livingstonite HgSb4S8 by r2SCAN-L => volume 25.9 Å³/atom; vs lab value: volume 24.06 Å³/atom (diffraction)